DFT results

[r2SCAN+U] grimaldiite (chromium oxide hydroxide) (space group R-3m, No. 166): average volume per atom = 8.5 Å³/atom; vs experiment: CrO2H (Pmn21): volume = 7.82 Å³/atom (diffraction)
[r²SCAN] TaRhO4 (space group I41md, No. 109): average volume per atom = 11.2 Å³/atom
[r²SCAN] AcThBiTe (space group P4/mmm): average volume per atom = 35.9 Å³/atom
[r²SCAN] SnF2 (space group Fdd2): average volume per atom = 18.7 Å³/atom; vs experiment: SnF2 (P212121): volume = 18.11 Å³/atom (diffraction)
[r2SCAN+rVV10] Tl2Ge2Te3 (space group R-3m, No. 166): average volume per atom = 29.6 Å³/atom
[r²SCAN] AlSr2SbO6 (space group I4/m, No. 87): average volume per atom = 11.7 Å³/atom
[r²SCAN] SnZr3 (space group Pm-3m, No. 221): average volume per atom = 22.3 Å³/atom; vs experiment: SnZr3 (Pm-3n): volume = 22.31 Å³/atom (diffraction)
[r2SCAN+rVV10] GaNaSe2 (space group I-42d, No. 122): average volume per atom = 25.8 Å³/atom
[r²SCAN] Mo6ReRh (space group Pm-3): average volume per atom = 15.4 Å³/atom
[r²SCAN] CsAg3Te2 (space group C2/m): average volume per atom = 30.5 Å³/atom
[r²SCAN] Mn2HfB4 (space group Immm, No. 71): average volume per atom = 9.2 Å³/atom
[r²SCAN] Li7BiO6 (space group R3): average volume per atom = 9.8 Å³/atom
[r²SCAN] Al5Ti2Li (space group P4/mmm, No. 123): average volume per atom = 15.4 Å³/atom
[GGA-PBE] BeAl2Si2 (space group I-42d): average volume per atom = 18.7 Å³/atom
[r²SCAN] ZrMgLi2S4 (space group C2/m, No. 12): average volume per atom = 17.8 Å³/atom
[r²SCAN] NiSrPF (space group P4/nmm, No. 129): average volume per atom = 16.6 Å³/atom